DFT results

| Crystal | Symmetry | Case | experimental value | Theory | Remark | Result |
|---|---|---|---|---|---|---|
| ordered Ta₀.₇₅Nb₀.₂₅Ru | Pmmm | at 1.5 GPa | - | r²SCAN | - | DOS within ~0.2 eV of E_F 0.793 states/eV per atom |
| CoIrMn₂ | C2/m | +3% biaxial strain in the (001) plane, other dimensions held | - | PBEsol | not the ground state | DOS within ~0.2 eV of E_F 1.443 states/eV per atom; Fermi velocity averaged over the Fermi surface 2.803 10⁵ m/s; spin polarisation near the Fermi level 13.82 %; largest on-site spin moment 1.176 μB; E_strain 37.19 meV/atom; average in-plane stress (tensile positive) 16.35 GPa |
| rocksalt titanium(III) nitride | - | +3% uniaxial strain along [001] | - | GFN1-xTB (tight binding) | - | lowest ω_opt(Γ) (< 0 if imaginary) 213.4 1/cm |
| MnZnK₂F₇ | Imma | - | - | PBE+U | - | calculated E_CBM − E_VBM over the mesh k-points only (may exceed the true E_g, taken as 0 if below 0.1 eV) 1.21 eV |
| LaCuOSe | P4/nmm | +3% biaxial strain in the (001) plane | unstrained LaCuOSe (P4/nmm): band gap = 2.8 eV (direct) | HSE03 | - | calculated energy gap 2.41 eV |
| FeRuBi₂O₆ | R3 | - | - | LDA | - | DOS within ~0.2 eV of E_F 0.781 states/eV per atom; spin polarisation near the Fermi level 15.79 %; largest on-site spin moment 3.534 μB |
| TiNbSe₃Te | P3m1 | -0.75% biaxial strain in the (0001) plane | - | rev-vdW-DF2 | - | DOS within ~0.2 eV of E_F 0.834 states/eV per atom; E_strain 1.214 meV/atom; average in-plane stress (tensile positive) -1.137 GPa |
| cubic barium zirconium oxide | Pm3̄m | - | band gap = 5.0 eV (perovskite, powder, optical spectroscopy) | HSE06@PBE | - | calculated energy gap 5.05 eV |